First-principles data

We ran r2SCAN on ordered In0.75Al0.25N (Pm, monoclinic) (remark: without LO-TO splitting) and found that its highest zone-center phonon frequency is 675 cm-1.

When ZnGa2SnN4 (I-42m, tetragonal) is calculated with PBEsol (remark: without LO-TO splitting), the highest zone-center phonon frequency is 653 cm-1.

We ran PBEsol on LaNbO4 (P2/c, monoclinic) (cell parameters taken from LuNbO4) (remark: without LO-TO splitting) and found that its highest zone-center phonon frequency is 841 cm-1. Measurements on unstrained LaNbO4 (monoclinic fergusonite, C2/c) find a highest zone-centre phonon of 803.4 cm⁻¹ (powder, 300 K, Raman spectroscopy).

We ran LDA on ordered Al0.25In0.25Ga0.5As0.75Sb0.25 (Amm2, orthorhombic) ((001) in-plane biaxial strain of +4.5%) (remark: without LO-TO splitting) and found that its highest zone-center phonon frequency is 306 cm-1.

We ran PBEsol on chalcopyrite CuAlS2 ((110) in-plane biaxial strain of +1.5%) (remark: without LO-TO splitting) and found that its highest zone-center phonon frequency is 428 cm-1. Experimentally, unstrained CuAlS2 (I-42d) has a highest zone-centre phonon of 446 cm⁻¹ (single crystal, 300 K, Raman scattering).

We ran MACE-MPA-0 (machine-learned potential) on BaBe2Sb2 (I4/mmm, tetragonal) (remark: without LO-TO splitting) and found that its highest zone-center phonon frequency is 439 cm-1.

We ran PBEsol on rock-salt CaO (Fm-3m) (-0.8% uniaxial strain along [110]) (remark: without LO-TO splitting) and found that its highest zone-center phonon frequency is 284 cm-1. When unstrained CaO (Fm-3m) is measured, the highest zone-centre phonon is 295 cm⁻¹ (infrared dielectric response).

We ran PBEsol+D3(BJ) on CsMg4Bi3 (P4/mmm) (remark: without LO-TO splitting) and found that its highest zone-center phonon frequency is 267 cm-1.